monoclinic NiTi₂S₂Se₂ [C2/m] / r2SCAN+rVV10 (remark: doubtful: it includes the strain energy of another functional's geometry) / heat of formation -1.25 eV/atom
orthorhombic Pb₄C₃Ge [Amm2] / PET-OMAD-S (machine-learned potential) / arithmetic mean of the Voigt and Reuss shear moduli 29.98 GPa / Hill Young's modulus EH 78.48 GPa / ν_VRH 0.309 / isotropic aggregate VP 3.451 km/s / aggregate shear-wave velocity VS 1.816 km/s / Debye temperature ΘD from the average sound velocity 217.7 K
monoclinic ordered In₀.₆₂₅Al₀.₃₇₅N [C2/m], +1% (010) biaxial strain / SCAN / reciprocal of the direction-averaged inverse hole effective mass 0.692 mₑ
orthorhombic Rb₂MnSe₂ [Ibam], +1.2% (100) biaxial strain / AM05 / maximum site-projected spin moment 4.405 μB
tetragonal ordered CdSe₀.₂Te₀.₈ [I4̄], uniaxial strain ε = +1.5% along [110] / PBEsol / lattice constant c 6.336 angstrom / ρ_calc 5.845 g/cc / mean NN distance 2.723 angstrom / shortest bond length from Te to its first coordination sphere 2.795 angstrom / longest Te–X distance (X = first-shell neighbor) 2.809 angstrom / average transverse strain -0.558 %
ZrGeSi2O8 [Pm] / PBE / calculated min. direct gap 1.619 eV
orthorhombic ordered TiGa₀.₅Al₀.₅ [Pmmm] / PET-OMAD-S (machine-learned potential) / incompressibility 114 GPa
hexagonal ordered MoSe₁.₅Te₀.₅ [P6̄m2], P3m1 atomic arrangement with 15% mixed pairs / PBE+D3(BJ) / cell volume per atom 20.7 Å^3/atom
trigonal CdZnSSe [P3m1], +1% (0001) biaxial strain / PBEsol+U / calculated E_gap 0.71 eV [measured: Cd0.5Zn0.5S0.5Se0.5 (wurtzite, P63mc): band gap 2.45 eV (film, 300 K, optical transmission)]
SnSi3CGe3 [Pm] / r²SCAN / average DOS within approximately ±0.2 eV of the Fermi level 0.118 states/eV per atom
cubic Cs₂RbYF₆ [Fm3̄m] / LDA / lowest zone-center optical phonon frequency (negative if imaginary) -90.39 cm-1 / direction-averaged optical dielectric constant 2.316 / zero-frequency electronic refractive index (directional average) 1.522 / birefringence (ne − no) 0.000
cubic TiNbCu₄ [F4̄3m], +1% (001) biaxial strain / LDA / ρ_calc 8.463 g/cc / mean NN distance 2.515 angstrom / shortest bond length from Ti to its first coordination sphere 2.776 angstrom / longest Ti–X distance (X = first-shell neighbor) 2.931 angstrom / strain component in the direction normal to (001) -1.114 %
tetragonal Ni₂NCl [P4̄m2] / PET-OMat-S (machine-learned potential) / cell volume per atom 13.4 Å^3/atom
cubic Ti₃GaN₄ [Pm3̄m] / PBE / incompressibility 246 GPa
EuAg5 [P6/mmm] / PBE (remark: doubtful) / average DOS within approximately ±0.2 eV of the Fermi level 0.882 states/eV per atom / DOS spin polarization near EF 55.09 %
orthorhombic Ti₃MoN₂ [Imm2], uniaxial strain ε = +0.75% along [010] / r²SCAN / average DOS within approximately ±0.2 eV of the Fermi level 0.692 states/eV per atom
GeSiAs2O [Cc], -3.6% biaxial strain in the (100) plane / r²SCAN / calculated min. direct gap 1.064 eV
tetragonal KMn₄F₁₃ [I4̄] / r²SCAN / maximum site-projected spin moment 3.780 μB
tetragonal TiSiO₄ [P4̄2₁m] / GW (G0W0@PBE) / calculated E_gap 3.37 eV
tetragonal Sr₃FeWO₇ [I4mm], strained +3.6% in shear between [001] and [110] / PBE (remark: doubtful) / average DOS within approximately ±0.4 eV of the Fermi level 0.312 states/eV per atom / DOS spin polarization near EF -47.15 %
pyrochlore Cd₂Sb₂O₇, -2% (001) biaxial strain / PBE / cell volume per atom 12.6 Å^3/atom
monoclinic MnVNP [Cc], -0.8% (001) biaxial strain / r²SCAN (remark: doubtful: the average over energy may be far from the value at the Fermi level itself, and can even change the other way) / average DOS within approximately ±0.4 eV of the Fermi level 0.708 states/eV per atom
rhombohedral TiRuO₃ [R3c] / PBE / calculated E_gap 0.44 eV
hexagonal CdS [P6₃mc] / AM05 / calculated E_gap 1.30 eV [measured: CdS (hexagonal (greenockite)): band gap 2.42 eV (direct)]